crystal & symmetry & case & experiment & method & remark & theoretical band gap [eV] \\
\hline
CsAsO2 & C2/m, No. 12 & - & - & HSE & - & 3.06 \\
In2SiF6 & Fm-3m, No. 225 & - & - & HSE & - & 4.58 \\
SbAsO4 & P21/m & - & - & HSE & - & 4.72 \\
Na3AgCl4 & Pm-3m & - & - & r²SCAN & - & 2.36 \\
KPbSnH & P3m1, No. 156 & - & - & HSE & - & 0.49 \\
RbLi6Te & P4/mmm, No. 123 & - & - & r2SCAN+rVV10 & - & 0.00 \\
BaI2 & R3m, No. 160 & - & - & HSE & - & 3.88 \\
beta-BeO & - & - & BeO (wurtzite, P63mc): band gap = 10.6 eV & HSE & - & 9.14 \\
KNaPdTe2 & Cmc21, No. 36 & spin-paired calculation & - & r²SCAN & - & 0.93 \\
KSrTaO4 & P4/nmm, No. 129 & - & - & HSE & - & 3.56 \\
Li2Pb2Te3 & R-3m, No. 166 & - & - & HSE & - & 1.68 \\
PbI2 & Pmma, No. 51 & - & PbI2 (phase not stated): band gap = 2.5 eV (bulk) & HSE & - & 1.14 \\
BaNd3ON3 & P4/mmm, No. 123 & - & - & HSE & 4f levels left out & 0.52 \\
Lu2CuAuSe4 & P3m1, No. 156 & - & - & HSE & - & 1.84 \\
SrAuH & P4/nmm, No. 129 & - & - & HSE & - & 0.96 \\
SrTl3 & Pm-3m, No. 221 & - & - & r²SCAN & - & 0.00 \\